Simulation summary

At the r²SCAN+SOC level, HfZr2Ti3Sn3 in Amm2 shows an enthalpy of formation of -0.5 eV per atom.

At the r²SCAN+D3(BJ)-ATM level, rubidium aluminum oxide (RbAlO₂) in I4̄2d, #122 shows an enthalpy of formation of -2.8 eV per atom.

At the r²SCAN level, a Sb substitutional on Te (Sb_Te) (site 3 of 5) in W₄Se₃Te₅ in P3m1, #156 (on 1 of 15 sublattice sites) (remark: doubtful: it includes the strain energy of another functional's geometry) shows a substitution energy of 1.2 eV.

According to MACE-MPA-0 (machine-learned potential), a neutral Ni vacancy defect (Vac_Ni) in Mo-Ru-Ni compound MoRu₂Ni in P4/mmm, #123 (32-atom supercell, referenced to the pure elements) has a ΔEf of 2.6 eV.

According to HSE, molybdenum arsenide (MoAs) in P6̄m2, #187 has a DOS near EF (about ±0.4 eV) of 0.345 states/eV per atom.

According to HSE, a neutral Mg-on-Pt antisite (Mg_Pt) (next to 4 Mg and 8 Pt) in Mg-Pt compound MgPt₃ in Cmmm, #65 (supercell size: 32 atoms, chemical potential limit: Pt-rich) (remark: doubtful: it includes the strain energy of another functional's geometry) has a ΔEf of 1.8 eV.

According to r²SCAN, a (001) slab of MgSnGe₂O₆ in C2/c, #15 (5.4 Å slab) has an E_surf of 0.6 J/m^2.

According to SG4, the (010) surface of Ca6Zn5Ga in Cmmm (7.6 Å film) (remark: doubtful: it includes the strain energy of another functional's geometry) has an E_surf of 0.8 J/m^2.

According to HSE, a Ni substitutional on Au (Ni_Au) in strontium gold phosphide (SrAuP) in P6₃/mmc, #194 (on 1 of 8 sublattice sites) (remark: doubtful: it includes the strain energy of another functional's geometry) has a substitution energy of 0.0 eV.

At the GGA-PBEsol level, C in Fd-3m shows a V/N of 6 Å³/atom. Experiment gives C (Fd-3m) a volume of 5.67 Å³/atom (313 K, diffraction).

At the r²SCAN level, the Co-Pt-Cu compound CoPt₃Cu₂ in Pmm2, #25 shows an a-axis lattice constant of 2.696 angstrom, a lattice parameter b of 3.760 angstrom and a unit-cell parameter c of 8.064 angstrom.

At the r²SCAN+SOC level, a (101̄0) slab of Zr-Ru-Ga compound Zr₂RuGa₃ in P6₃/mmc, #194 (13.5 Å slab) (remark: doubtful: it includes the strain energy of another functional's geometry) shows an E_surf of 1.6 J/m^2.

At the rev-vdW-DF2 level, Lu4In2C3At6 in C2/m shows a mixing energy relative to Lu₂CAt₂ and In₂CAt₂ in the P3̄m1 structure of -6.200 meV atom⁻¹.

According to r²SCAN, a (112̄0) slab of lanthanum scandium phosphide (LaScP₂) in R3̄m, #166 (11.9 Å slab) has a calculated E_gap of 0.0 eV.

According to r²SCAN, a (010) slab of In₂Ga₂As₃Sb in Cm, #8 (6.3 Å slab) has a mean nearest-neighbour (NN) spacing of 2.534 angstrom, a film thickness t from the outermost nuclear positions of 5.188 angstrom and a shortest nearest-neighbor distance of 2.444 angstrom.

At the HSE level, As substituting for S in a sheet of WSTe (1 in 12) (remark: doubtful) shows a work function of 5.0 eV.

According to BLYP, a Mg substitutional on Pb (Mg_Pb) in galena (PbS) (with 3.7% magnesium) has a calculated width of the largest electronic gap close to EF of 0.895 eV and a calculated energy gap between occupied and unoccupied states of 0.895 eV. As measured, undoped PbS (Fm-3m) has a band gap of 0.4 eV (298 K).

At the r²SCAN level, a Sb substitutional on Ti (Sb_Ti) in LiNbO3-type MgTiO₃ in R3c, #161 (on 1 of 8 sublattice sites) shows a substitution energy of 6.6 eV.

According to DFT-LDA, the (10-10) surface of FeCo5 in P-62m (7.4 Å film) has a DOS near EF (about ±0.2 eV) of 1.067 states/eV per atom, a spin polarization near the Fermi level of -62.88 % and a largest on-site spin moment of 2.452 Bohr magnetons.

At the PBEsol+DMFT level, the Y-Fe-Ir-Ga compound Y₂FeIrGa₄ in Amm2, #38 (remark: not the ground state) shows a maximum dynamically screened moment of a d shell in the paramagnetic state of 1.693 Bohr magnetons and a largest instantaneous d-shell magnetic moment of 2.245 Bohr magnetons.

According to r²SCAN+rVV10, an In substitutional on Tl (In_Tl) in thallium zirconium bromide (Tl₂ZrBr₆) in R3̄, #148 (on 1 of 8 sublattice sites) has an a-axis lattice constant of 7.433 angstrom, a unit-cell parameter c of 17.96 angstrom, an average distance from the dopant site to its 9 nearest neighbors of 3.599 angstrom and a per-atom volume change ΔV/V0 of 0.299 %.

According to GGA-PBEsol, a neutral Br vacancy defect (Vac_Br) in Li₆PO₅Br in F4̄3m, #216 (52-atom supercell, referenced to the pure elements) has a ΔEf of 4.3 eV.

According to r²SCAN+SOC, a (110) slab of mercury antimonide (HgSb₂) in I4₁/amd, #141 (10.3 Å slab) (remark: doubtful: it includes the strain energy of another functional's geometry) has an E_surf of 0.4 J/m^2.

At the GGA-PBEsol level, a (100) slab of Ca-Ni-Ga compound Ca₂Ni₂Ga₃ in C2/m, #12 (8.9 Å slab) shows an E_surf of 1.1 J/m^2.

According to r²SCAN, a (010) slab of Hf₄Zr₂CN₅ in C2/m, #12 (4.8 Å slab) has a work function of 3.3 eV.

At the r²SCAN level, Hf₈B₅C₃ in I4/mmm, #139 shows a ρ of 11.78 g cm⁻³, a mean nearest-neighbour (NN) spacing of 2.352 angstrom, an a-axis lattice constant of 6.717 angstrom, a unit-cell parameter c of 9.484 angstrom, an average distance from C to its 6 nearest neighbors of 2.357 angstrom and an average distance from B to its 6 nearest neighbors of 2.384 angstrom.

At the PET-OMat-S (machine-learned potential) level, a Ta substitutional on Nb (Ta_Nb) in Nb-Pt-In compound NbPt₆In in P4/mmm, #123 (on 1 of 4 sublattice sites) shows a substitution energy of -0.4 eV.

At the r²SCAN+SOC level, the (10-10) surface of La3As2S in P-3m1 (11.1 Å film) (remark: doubtful: it includes the strain energy of another functional's geometry) shows an E_surf of 1.6 J/m^2.

According to GGA-PBEsol, a (0001) slab of francium arsenide (Fr₃As) in P6₃/mmc, #194 (22.7 Å slab) has a calculated E_gap of 0.0 eV.

According to r²SCAN, a Bi substitutional on Pt (Bi_Pt) in zirconium platinum sulfide (Zr₂PtS₆) in P3̄m1, #164 (on 1 of 4 sublattice sites) has a calculated width of the largest electronic gap close to EF of 0.653 eV and a calculated energy gap between occupied and unoccupied states of 0.000 eV.

At the HSE level, a La substitutional on Ti (La_Ti) in Ti-Cr compound TiCr₂ in Fd3̄m, #227 (on 1 of 8 sublattice sites) shows a DOS near EF (about ±0.4 eV) of 0.540 states/eV per atom.

At the HSE12s level, a (110) slab of Y-Sc-In compound Y₃ScIn₄ in P4/mmm, #123 (10.3 Å slab) shows a calculated E_gap of 0.0 eV.